With PBE, we obtain for the (100) surface of Cu2MnSn (Ama2) (6.4 Å film) (remark: not the ground state) a work function Φ of 4.24 eV.

Calculations on a 2D sheet of ordered Ta0.5Nb0.5S2 (Cm, #8) (1-layer slab) with PBE+D3(BJ) yield a work function Φ of 5.97 eV.

With LDA, we obtain for Ni4InSb(11-20) (P-6m2, #187) (6.3 Å slab) a work function Φ of 4.89 eV.

With RPBE, we obtain for YSn3(111) (Pm-3m, #221) (8.0 Å slab) a work function Φ of 3.78 eV.

With PBE+D3(BJ), we obtain for a 2D sheet of ZrAsBr (P3m1, #156) (5-layer slab) (remark: doubtful) a work function Φ of 5.97 eV.

With PBE, we obtain for NbW2(100) (I4/mmm, #139) (4.8 Å slab) a work function Φ of 3.78 eV.

Calculations on ordered Zr0.5Ti0.5C(010) (Pmmn, #59) (4.5 Å slab) with PBE yield a work function Φ of 3.26 eV.

Calculations on ordered Si1.5Ge0.5C(100) (I-4m2, #119) (6.5 Å slab) with LDA yield a work function Φ of 4.64 eV.

With PBEsol, we obtain for bcc Ta(110) (11.6 Å slab) a work function Φ of 4.84 eV. Measurements on the (110) surface of Ta (Im-3m) find a work function of 4.8 eV (bcc, (110) face).

With PBEsol, we obtain for CrAu4(110) (I4/m, #87) (13.8 Å slab) a work function Φ of 5.03 eV.

Calculations on cubic ZrN(001) (15.9 Å slab) with optB88-vdW yield a work function Φ of 2.28 eV. In the lab, ZrN (Fm-3m) shows a work function of 3.9 eV.

Calculations on a 2D sheet of HfVO4 with PBEsol yield a work function Φ of 5.99 eV.

Calculations on SrHf5(110) (P2/m, #10) (11.1 Å slab) with PBEsol yield a work function Φ of 2.89 eV.

Calculations on the (010) surface of HfTiSi2 (Pmc21) (10.3 Å film) with PBE yield a work function Φ of 3.94 eV.

Calculations on fcc ScH2(110) (6.7 Å slab) with LDA yield a work function Φ of 2.55 eV.

With PBEsol, we obtain for the (111) surface of purple plague (Al2Au) (Fm-3m, #225) (6.9 Å slab) a work function Φ of 4.46 eV.

Calculations on WC-type TaC(11-20) (P-6m2, #187) (6.0 Å slab) with PBE yield a work function Φ of 3.92 eV. When TaC (Fm-3m) is measured, the work function is 3.8 eV.

Calculations on the (11-20) surface of nickeline (NiAs) (P63/mmc, #194) (7.3 Å slab) with revPBE yield a work function Φ of 4.69 eV.

Calculations on NbAs(100) (I41md, #109) (6.9 Å slab) with PBEsol yield a work function Φ of 4.63 eV.

Calculations on the (001) surface of FeB (Pnma) (9.9 Å film) with PBEsol yield a work function Φ of 4.86 eV. Experimentally, FeB (Pnma) has a work function of 3.6 eV.

Calculations on Fe2CoNi(110) (P4/mmm, #123) (6.2 Å slab) with PBE yield a work function Φ of 4.77 eV.

With LDA, we obtain for Ni2Cu(11-20) (P-3m1, #164) (6.3 Å slab) a work function Φ of 4.49 eV.

With PBEsol, we obtain for full-Heusler NbFe2Al(110) (6.3 Å slab) (remark: doubtful) a work function Φ of 4.61 eV.

With LDA, we obtain for the (110) surface of monteponite (CdO) (10.1 Å slab) a work function Φ of 4.98 eV.

With PBEsol, we obtain for BiAs(11-20) (R3m, #160) (4.2 Å slab) a work function Φ of 4.23 eV.

Calculations on MnFe3B2(110) (Fmm2, #42) (3.5 Å slab) with LDA yield a work function Φ of 4.67 eV.

Calculations on MnP-type NiSi(001) (Pnma, #62) (8.4 Å slab) with r²SCAN yield a work function Φ of 4.47 eV. Experiment gives NiSi (Pnma) a work function of 4.7 eV.

With PBE, we obtain for PtNiGe2(100) (Pmn21, #31) (7.3 Å slab) a work function Φ of 4.62 eV.

With PBE, we obtain for the (100) surface of PtPdGeSi (Pmn21) (7.1 Å film) a work function Φ of 4.55 eV.

Calculations on Hf2Si(101) (I4/mcm, #140) (6.0 Å slab) with LDA yield a work function Φ of 3.69 eV.

With PBEsol, we obtain for Ag(111) (Fm-3m, #225) (21.5 Å slab) a work function Φ of 4.57 eV. When it is measured, the work function is 4.6 eV (fcc, (111) face, 300 K, UPS secondary electron cutoff).

With PBE, we obtain for a thin (001)-oriented layer of In (ca. 9 Å thick, outermost indium exchanged for gallium) a work function Φ of 3.94 eV.